Computed values

Formula & Space group & System & experimental value & Functional & Remark & Result \\
\hline
tetragonal ordered AlAs$_{0.4}$Sb$_{0.6}$ & #119 & - & - & r2SCAN-L & - & orientationally averaged effective hole mass (harmonic average) 0.237 m0 \\
InAl2BN4 & P-42m & - & - & DFT-HSE06 & - & calculated smallest direct gap 3.328 eV \\
rhombohedral Mg$_{2}$Pt$_{3}$As & #166 & at the lattice parameters of Mg$_{2}$Ni$_{3}$As & - & DFT-r2SCAN & - & DOS within ~0.2 eV of E$_{F}$ 0.280 states/eV per atom \\
La3ZnN3 & P4/mmm & - & - & PET-OMat-S (machine-learned potential) & - & volume per atom 18.3 Å3/atom \\
trigonal Sc$_{2}$HfCu$_{2}$ & #164 & - & - & PET-MAD-S 1.6 (machine-learned potential) & - & Voigt–Reuss–Hill shear modulus 26.98 GPa; Young's modulus E in the Hill approximation 73.11 GPa; elastic stiffness coefficient c$_{11}$ 118.8 GPa; elastic stiffness coefficient c$_{12}$ 79.62 GPa; elastic stiffness coefficient c$_{13}$ 60.39 GPa; elastic stiffness coefficient c$_{33}$ 119.9 GPa \\
LuHBr & R-3m & on the lattice of LuHCl & - & BEEF-vdW & - & DOS within ~0.2 eV of E$_{F}$ 0.127 states/eV per atom \\
orthorhombic WTaNbMo$_{3}$ & #35 & - & - & rev-vdW-DF2 & - & ΔE$_{f}$ -0.07 eV per atom \\
monoclinic Na$_{2}$H$_{2}$ClF$_{3}$ & #6 & (001)-plane biaxial strain: +3% & - & DFT-r2SCAN & without LO-TO splitting & highest optical phonon frequency at Γ 2222 cm-1 \\
Sc2SiO5 & Cmc21 & - & - & MACE-MPA-0 (machine-learned potential) & - & Voigt–Reuss–Hill shear modulus 66.93 GPa; Young's modulus E in the Hill approximation 168.8 GPa; isotropic Poisson ratio (VRH) 0.261; longitudinal wave velocity of the polycrystalline aggregate 7.725 km/s; polycrystalline shear wave velocity 4.393 km/s; elastic Debye temperature θ$_{D}$ 637.7 K \\
K3AgO2 & Ibam & - & - & MACE-MPA-0 (machine-learned potential) & - & ΔE$_{f}$ -1.01 eV per atom \\
tetragonal ordered Al$_{0.5}$Ga$_{0.5}$Te & #123 & - & - & DFT (LDA) & - & volume per atom 24.0 Å3/atom \\
rhombohedral MgPt$_{3}$Se$_{8}$ & #166 & - & - & DFT-PBEsol & doubtful: it includes the strain energy of another functional's geometry & ΔE$_{f}$ -0.37 eV per atom \\
orthorhombic Hf$_{2}$ZnGa & #38 & - & - & DFT-PBEsol & - & volume per atom 17.8 Å3/atom \\
Ru5RhAl6 & P4/mmm & - & - & DFT (LDA) & - & DOS within ~0.4 eV of E$_{F}$ 0.670 states/eV per atom \\
trigonal BaTa$_{2}$F$_{6}$ & #162 & - & - & DFT (LDA) & - & ΔE$_{f}$ -2.90 eV per atom \\
monoclinic Sr$_{2}$Hf$_{2}$ZrO$_{8}$ & #12 & - & - & EV93 & - & calculated band gap 4.39 eV \\
trigonal Pt$_{3}$SSe$_{2}$Te$_{3}$ & #156 & [1$\bar{1}$00] axis strained uniaxially by +1% & - & r2SCAN+D3(BJ) & - & ⟨ε$_{⊥}$⟩ -0.633 % \\
Ca2SiGeO6 & Pmc21 & - & - & PBE0 & - & calculated band gap 6.51 eV \\
Cd4HgZnSe6 & P3m1 & - & - & DFT-HSE06 & - & lowest q = 0 optical phonon frequency ν$_{opt}$ (minus sign if imaginary) 20.74 cm-1 \\
rhombohedral GeCrTe$_{3}$ & #148 & - & net moment 0.6 μB/atom (roughly, at 2 K, by SQUID magnetometry, on a single crystal) & DFT-HSE06 & - & magnetic moment 0.60 Bohr magnetons per atom \\
triclinic InBr$_{2}$Cl & #1 & - & - & r2SCAN+D3(BJ) & - & ΔE$_{f}$ -1.30 eV per atom \\
SiO2 & P-3m1 & - & SiO2 (rutile (stishovite), P42/mnm): highest zone-centre phonon 967 cm⁻¹ (Raman scattering) & r2SCAN+D3(BJ) & without LO-TO splitting & highest optical phonon frequency at Γ 864 cm-1 \\
costibite CoSbS & Pmn21 & - & volume 17.15 Å³/atom (diffraction) & DFT-r2SCAN & - & volume per atom 17.0 Å3/atom \\
tetragonal YRh$_{2}$NiB & #123 & [100] axis strained uniaxially by +1% & - & DFT-HSE06 & - & DOS within ~0.2 eV of E$_{F}$ 0.051 states/eV per atom; strain energy E$_{s}$ 1.180 meV per atom; σ (uniaxial, tension positive) 2.772 GPa \\
tetragonal TiSi$_{4}$C$_{5}$ & #82 & - & - & PET-OMAD-S+D3(BJ) (machine-learned potential) & - & elastic stiffness coefficient c$_{44}$ 135.4 GPa; isotropic Poisson ratio (VRH) 0.275; longitudinal wave velocity of the polycrystalline aggregate 10.13 km/s; polycrystalline shear wave velocity 5.643 km/s; elastic Debye temperature θ$_{D}$ 848.9 K \\
orthorhombic BeCdSe$_{2}$ & #33 & - & - & DFT-HSE06 & - & calculated band gap 2.83 eV \\
orthorhombic Al1 As3 Ga1 In2 N1 & Pmm2 & - & - & DFT-HSE06 & - & calculated band gap 0.00 eV \\
hexagonal Sc$_{2}$SbBi & #194 & - & - & DFT-HSE06 & - & ΔE$_{f}$ -1.01 eV per atom \\
RbTaF6 & Fm-3m & +2% uniaxial strain along [111] & - & DFT-r2SCAN & - & low-frequency dielectric constant 3.4 \\
spinel cadmium indate & #227 & (110)-plane biaxial strain: -1% & - & r2SCAN+D3(BJ)-ATM & - & calculated smallest direct gap 1.667 eV \\
orthorhombic LaGeN$_{2}$F & #63 & - & - & DFT-r2SCAN & - & low-frequency dielectric constant 19.2 \\
tetragonal YRu$_{2}$P$_{2}$ & #139 & - & - & r2SCAN+SOC & - & DOS within ~0.2 eV of E$_{F}$ 0.357 states/eV per atom \\